First-principles data

With r2SCAN meta-GGA, we obtain for In3Ga2P4Sb (Cm) (+1.5% shear strain between [100] and [010]) a calculated lowest direct band-gap energy E_dir of 0.825 eV.
Calculations on ZrGeO4 (Cmmm) with DD-PBE0 yield a calculated lowest direct band-gap energy E_dir of 3.336 eV.
Calculations on rhombohedral ordered GeS0.25Te0.75 (#166) with DFT (PBEsol) (remark: doubtful: the gap is so narrow that the bands may be crossed or inverted) yield a calculated lowest direct band-gap energy E_dir of 0.106 eV.
Calculations on tetragonal AlSb (aluminum antimonide) (#136) (ε_[110] = -0.5%, uniaxial) with SCAN+rVV10 yield a calculated lowest direct band-gap energy E_dir of 1.083 eV. Measurements on unstrained AlSb (phase not stated) find a smallest direct gap of 2.2 eV (77 K).
With DD-RSH-CAM, we obtain for ScInN2 (Pmmn) (at 2 GPa) a calculated lowest direct band-gap energy E_dir of 3.146 eV.
Calculations on trigonal Sr2SCl2 (#164) (constrained to the Ca2SCl2 lattice) with PBE0 yield a calculated lowest direct band-gap energy E_dir of 5.617 eV.
Calculations on rhombohedral ordered ZnSe0.25Te0.75 (#160) with HSE06 hybrid DFT yield a calculated lowest direct band-gap energy E_dir of 1.631 eV.
Calculations on rhombohedral indium monoselenide (-3% (0001) biaxial strain, out-of-plane dimension fixed) with r²SCAN+D3(BJ) yield a calculated lowest direct band-gap energy E_dir of 1.295 eV. In the lab, unstrained InSe (rhombohedral, R3m) shows a smallest direct gap of 1.35 eV.
Calculations on Bi2Se2IBr (Pm) (+1.6% uniaxial strain along [001]) with rVV10 yield a calculated lowest direct band-gap energy E_dir of 1.146 eV.
Calculations on monoclinic CdPSeS2 (#12) with PBE0 yield a calculated lowest direct band-gap energy E_dir of 3.749 eV.
With optB88-vdW, we obtain for SnS (Cmc21) (-1.5% biaxial strain in the (001) plane) a calculated lowest direct band-gap energy E_dir of 1.224 eV. In experiments on unstrained SnS (alpha-SnS, orthorhombic Pnma), the smallest direct gap is 1.3 eV (single crystal, 300 K, spectroscopic ellipsometry).
Calculations on monoclinic PdTeO3 (#11) (+1% (001) biaxial strain, out-of-plane dimension fixed) with rVV10 yield a calculated lowest direct band-gap energy E_dir of 0.921 eV.
With AM05, we obtain for rhombohedral BaSe (barium selenide) (#160) a calculated lowest direct band-gap energy E_dir of 2.331 eV. Experiment gives BaSe (NaCl structure, Fm-3m) a smallest direct gap of 3.66 eV (2 K, at X).
With BLYP, we obtain for tetragonal Na2GeMoN4 (#82) (ε_[001] = +1.6%, uniaxial) a calculated lowest direct band-gap energy E_dir of 1.949 eV.
With r²SCAN+D3(BJ), we obtain for Rb2PdS2 (Immm) a calculated lowest direct band-gap energy E_dir of 1.840 eV.
With HSE06 hybrid DFT, we obtain for Ga2AlBP4 (R3m) (-2.25% biaxial strain in the (11-20) plane, other dimensions held) a calculated lowest direct band-gap energy E_dir of 1.627 eV.
With SCAN+rVV10, we obtain for rhombohedral ordered MgS0.2Se0.2Te0.6 (#160) a calculated lowest direct band-gap energy E_dir of 2.241 eV.
Calculations on trigonal ordered Cd0.125Hg0.375Zn0.5Se (#156) (constrained to the CdHg3Zn4S8 lattice) with B1WC yield a calculated lowest direct band-gap energy E_dir of 0.876 eV.
With r²SCAN50, we obtain for rhombohedral Al5In2P3Sb4 (#160) a calculated lowest direct band-gap energy E_dir of 2.661 eV.
With SCAN0, we obtain for ZrMo2S8 (P-3m1) a calculated lowest direct band-gap energy E_dir of 1.934 eV.
With sX-LDA, we obtain for rhombohedral Al2InBP4 (#160) a calculated lowest direct band-gap energy E_dir of 0.387 eV.
With r2SCAN meta-GGA, we obtain for delafossite silver indium oxide ((11-20) plane strained biaxially by +0.8%) a calculated lowest direct band-gap energy E_dir of 1.405 eV. Experiment gives unstrained AgInO2 (3-layer polytype, R-3m) a smallest direct gap of 3.0 eV (powder, diffuse reflectance).
With HSEsol, we obtain for monoclinic AlSc2N3 (#10) a calculated lowest direct band-gap energy E_dir of 1.334 eV.
Calculations on monoclinic BiMg2Ca4AsSb2 (#6) with HSE12s yield a calculated lowest direct band-gap energy E_dir of 1.013 eV.